Simulation summary

GGA-PBEsol run on (110)-oriented ZnRh2Ge surface (space group Fm-3m), 8.4 Å thick film finished: surface energy per unit area = 1.43 J/m²
PBEsol+SOC run on Ni4TaZr (space group F-43m) finished: calculated bandgap energy = 0.00 eV
rMS-RPBEl run on ZnCu2Zr (space group Fm-3m), neutral Zr vacancy, 32-atom supercell, referenced to the pure elements (remark: doubtful: it includes the strain energy of another functional's geometry) finished: E_form = 1.80 eV
HSE run on (11-20)-oriented BiMnCsCl6 surface (space group P312), 3.4 Å thick film finished: mean distance to the closest neighbouring atom = 2.547 Å, vertical distance between the film's topmost and bottommost nuclei = 3.346 Å, smallest interatomic separation = 2.288 Å
r2SCAN+D4 run on Au2MgO4 (space group C2/c), neutral Au vacancy, 28-atom supercell, referenced to the pure elements finished: E_form = 3.64 eV
SevenNet-l3i5 (machine-learned potential) run on Y8Sb3PTe4 (space group R-3m), neutral Sb vacancy, 32-atom cell, from the pure elements finished: E_form = 3.03 eV
r²SCAN run on Cd2MgSSe2 (space group P3m1) finished: a = 3.915 Å, c = 9.608 Å
r2SCAN+rVV10 run on (001)-oriented Ni4CaSi6 surface (space group I-42m), 4.2 Å thick film finished: work function = 4.92 eV
r²SCAN run on MgLa2Pt3Zn4 (space group P-4m2), neutral Zn interstitial, 30-atom cell finished: largest displacement magnitude among host-lattice atoms = 0.558 Å
HISS run on Co4PdAl5 (space group P4/mmm), (110) surface, 4.0 Å film (remark: doubtful) finished: density of states N(E) averaged over approximately EF ± 0.2 eV = 0.361 states/eV per atom
r²SCAN run on Zn3Mg4 (space group P6/mmm), neutral Zn vacancy, supercell of 42 atoms finished: average outward relaxation of the first-neighbor shell around the defect = -0.051 Å, largest displacement magnitude among host-lattice atoms = 0.051 Å
SevenNet-l3i5+D3(BJ) (machine-learned potential) run on Nb2SrBa2O8 (space group R-3m) finished: c44 = 4.09 GPa, ω_max(Γ) of the simulation cell = 861.1 cm^-1, Poisson's ratio (Hill) = 0.409
GGA-PBEsol run on Al6InN7 (space group Imm2) finished: ΔEf = -1.22 eV atom⁻¹
GGA-PBEsol run on CuY3Mg3Si2 (space group P-62m), neutral Cu-on-Y antisite defect, supercell of 27 atoms finished: density of states N(E) averaged over approximately EF ± 0.4 eV = 0.376 states/eV per atom
vdW-DF3-opt2 run on RhIr2 (space group I4/mmm) finished: density of states N(E) averaged over approximately EF ± 0.2 eV = 1.023 states/eV per atom, average vF = 6.099 10⁵ m/s
EAM (force field) run on (10-10)-oriented CoFe3Ta2 surface (space group P6_3/mmc), 8.1 Å thick film finished: surface energy per unit area = 2.52 J/m²
GGA-PBEsol run on CaV2O5 (space group Pmmn) (remark: not the ground state) finished: calculated occupied-unoccupied gap = 0.215 eV
r2SCAN+D3(BJ) run on Cd3MgSTe3 (space group R3m), neutral Te vacancy (next to 1 Cd and 3 Mg), 32-atom supercell, referenced to the pure elements finished: E_form = 3.49 eV
GGA-PBEsol run on Zn4S3Se (space group Cm), neutral S vacancy (site 1 of 6), 32-atom supercell, referenced to the pure elements finished: E_form = 3.74 eV
PBEsol+U run on InPt4Ba (space group F-43m), Sr dopant on a Ba site, 1 of 4 replaced finished: density of states N(E) averaged over approximately EF ± 0.4 eV = 0.380 states/eV per atom
HSE run on NbPtSi (space group Pnma) finished: density of states N(E) averaged over approximately EF ± 0.4 eV = 0.418 states/eV per atom
r²SCAN run on (11-20)-oriented Cr3N surface (space group P6_322), 6.9 Å thick film finished: density of states N(E) averaged over approximately EF ± 0.2 eV = 0.874 states/eV per atom
PBE0 run on Co3Se4O10Cl2 (space group C2/m), neutral Se vacancy, 38-atom cell finished: calculated occupied-unoccupied gap = 2.004 eV, total spin moment per cell = 20 Bohr magnetons, highest spin moment of any atom = 3.078 Bohr magnetons
HISS+SOC run on (110)-oriented Cu2PdPt surface (space group Fm-3m), 10.5 Å thick film (remark: doubtful: it includes the strain energy of another functional's geometry) finished: surface energy per unit area = 1.56 J/m²
r2SCAN-L run on CaLa2Ag2Al7 (space group R3m) finished: calculated bandgap energy = 0.00 eV
GGA-PBEsol run on Nb3Ti5C2N6 (space group Pm), neutral Nb vacancy (next to 1 C and 5 N), supercell of 32 atoms finished: density of states N(E) averaged over approximately EF ± 0.4 eV = 0.359 states/eV per atom
SevenNet-0 (machine-learned potential) run on Ce4Cu4O4TeS3 (space group I4mm) finished: bulk modulus B0 = 76 GPa
HSE run on Ba3YNb2O9 (space group P-3m1), neutral Ba vacancy (site 2 of 2), 30-atom cell, from the pure elements (remark: doubtful: it includes the strain energy of another functional's geometry) finished: E_form = 2.05 eV
r2SCAN+D3(BJ)+SOC run on M'-TaYO4 finished: calculated largest energy gap near the Fermi level = 4.567 eV, calculated occupied-unoccupied gap = 4.567 eV; vs lab value: band gap = 5.1 eV (powder, absorption edge and luminescence excitation)
revPBE0 run on MgCs2Cl4 (space group I4/mmm) finished: calculated bandgap energy = 6.90 eV
r²SCAN run on In6Au4Ba (space group P-6m2), Pb dopant on an In site (11-fold site), 1 of 18 replaced (remark: doubtful) finished: density of states N(E) averaged over approximately EF ± 0.4 eV = 0.368 states/eV per atom
GGA-PBEsol run on NbCo4Al5 (space group P4/mmm), neutral Co-on-Al antisite (site 1 of 3), 40-atom cell, from the pure elements finished: E_form = 2.01 eV